DFT results

According to r²SCAN+rVV10, W2CoPt (Pmm2) has a density of electronic states g(E) within roughly 0.2 eV on either side of the Fermi level of 0.516 states/eV per atom and a Fermi velocity averaged over the Fermi surface of 4.982 10⁵ m/s.
At the HSE06 level, Mg2V4CN (P-3m1) shows a density of electronic states g(E) within roughly 0.2 eV on either side of the Fermi level of 0.372 states/eV per atom.
According to HSE06, CaCo2Si2 (I4/mmm) (-2.4% biaxial strain parallel to (001)) has a density of electronic states g(E) within roughly 0.2 eV on either side of the Fermi level of 0.218 states/eV per atom, a ΔE vs. the undeformed cell of 15.89 meV/atom and a mean biaxial stress (tension positive) of -7.412 GPa.
According to LDA, VIr3 (P63/mmc) (remark: doubtful) has a density of electronic states g(E) within roughly 0.2 eV on either side of the Fermi level of 0.392 states/eV per atom.
According to optB88-vdW, LaLuZrGa2 (I-4m2) has a density of electronic states g(E) within roughly 0.2 eV on either side of the Fermi level of 1.055 states/eV per atom.
According to PBEsol, iron disilicide (FeSi2) (Fm-3m) (+2.4% biaxial strain parallel to (001)) has a density of electronic states g(E) within roughly 0.2 eV on either side of the Fermi level of 0.851 states/eV per atom, a Fermi velocity averaged over the Fermi surface of 4.089 10⁵ m/s, a ΔE vs. the undeformed cell of 5.914 meV/atom and a mean biaxial stress (tension positive) of 3.781 GPa.
At the HSE06 level, TiIrRhPt (Pmmm) (-1.5% strain applied along the [100] axis) shows a density of electronic states g(E) within roughly 0.2 eV on either side of the Fermi level of 0.302 states/eV per atom, a Fermi velocity averaged over the Fermi surface of 7.163 10⁵ m/s, a ΔE vs. the undeformed cell of 3.737 meV/atom and an applied uniaxial stress (σ > 0 for tension) of -5.602 GPa.
According to r2SCAN, YNi2B2C (I4/mmm) (-2.4% biaxial strain in the (100) plane) has a density of electronic states g(E) within roughly 0.2 eV on either side of the Fermi level of 0.433 states/eV per atom, a polarization-averaged intraband plasma energy of 4.686 eV, a ρ0λ averaged over transport directions of 10.69 10⁻¹⁶ Ω m², a ΔE vs. the undeformed cell of 11.33 meV/atom and a mean biaxial stress (tension positive) of -7.754 GPa. In the lab, unstrained YNi2B2C (I4/mmm) shows a plasma energy of 4.25 eV (by reflectance and electron energy loss).
According to PBEsol, ScNbFe4 (F-43m) has a density of electronic states g(E) within roughly 0.2 eV on either side of the Fermi level of 1.012 states/eV per atom, a near-EF spin polarization of -17.10 %, a GH of 78.81 GPa, a Hill-averaged Young's modulus of 206.6 GPa, an elastic stiffness constant C11 of 261.7 GPa and an elastic stiffness constant C12 of 142.4 GPa.
According to BLYP, Nb6VPt (Pm-3) has a density of electronic states g(E) within roughly 0.2 eV on either side of the Fermi level of 1.457 states/eV per atom.
At the r²SCAN+SOC level, WP2 (Cmc21) (-1% biaxial strain in the (001) plane) shows a density of electronic states g(E) within roughly 0.2 eV on either side of the Fermi level of 0.161 states/eV per atom, a ΔE vs. the undeformed cell of 3.891 meV/atom and a mean biaxial stress (tension positive) of -4.317 GPa.
At the rev-vdW-DF2 level, HfTiPd2W2 (Imm2) (+2.25% strain applied along the [010] axis) shows a density of electronic states g(E) within roughly 0.2 eV on either side of the Fermi level of 1.170 states/eV per atom, a ΔE vs. the undeformed cell of 6.725 meV/atom and an applied uniaxial stress (σ > 0 for tension) of 5.115 GPa.
According to optB86b-vdW, Zr3Pd2Zn (P4mm) has a density of electronic states g(E) within roughly 0.2 eV on either side of the Fermi level of 0.832 states/eV per atom.
According to r²SCAN-L, Hf3Zn2In (P4/mmm) has a density of electronic states g(E) within roughly 0.2 eV on either side of the Fermi level of 0.818 states/eV per atom.
At the GW (G₀W₀@PBEsol) level, molybdenum phosphide (MoP) (P-6m2) shows a density of electronic states g(E) within roughly 0.2 eV on either side of the Fermi level of 0.406 states/eV per atom and a Fermi velocity averaged over the Fermi surface of 6.261 10⁵ m/s.
According to WC, Li3Au (Fm-3m) has a density of electronic states g(E) within roughly 0.2 eV on either side of the Fermi level of 0.331 states/eV per atom and a Fermi velocity averaged over the Fermi surface of 7.280 10⁵ m/s.
At the OFR2 level, Ca2PdRh (Fm-3m) shows a density of electronic states g(E) within roughly 0.2 eV on either side of the Fermi level of 0.367 states/eV per atom.
At the PBEsol level, YPtPdIn (F-43m) shows a density of electronic states g(E) within roughly 0.2 eV on either side of the Fermi level of 0.470 states/eV per atom, a Fermi velocity averaged over the Fermi surface of 7.052 10⁵ m/s, a GH of 31.58 GPa, a Hill-averaged Young's modulus of 87.64 GPa, an elastic stiffness constant C11 of 155.2 GPa and an elastic stiffness constant C12 of 117.3 GPa.
At the WC level, ZnNiP (I4/mmm) shows a density of electronic states g(E) within roughly 0.2 eV on either side of the Fermi level of 0.245 states/eV per atom.
According to vdW-DF-C09, LaPtAu2 (I4/mmm) has a density of electronic states g(E) within roughly 0.2 eV on either side of the Fermi level of 0.413 states/eV per atom and a Fermi velocity averaged over the Fermi surface of 5.069 10⁵ m/s.
At the WC level, SrCuO2 (Cmcm) (-1% biaxial strain in the (010) plane) (remark: doubtful: a missing or small moment may come from starting with too little spin, or none) shows a density of electronic states g(E) within roughly 0.2 eV on either side of the Fermi level of 0.173 states/eV per atom.
According to N12, ScNi4Cd (F-43m) (keeping the ScNi4Zn lattice) has a density of electronic states g(E) within roughly 0.2 eV on either side of the Fermi level of 0.631 states/eV per atom.
According to HSE06, LiMgLaPd2 (I-4m2) (+1.6% strain applied along the [100] axis) has a density of electronic states g(E) within roughly 0.2 eV on either side of the Fermi level of 0.447 states/eV per atom.
According to r2SCAN, Rh2PtCu3 (Amm2) has a density of electronic states g(E) within roughly 0.2 eV on either side of the Fermi level of 1.085 states/eV per atom.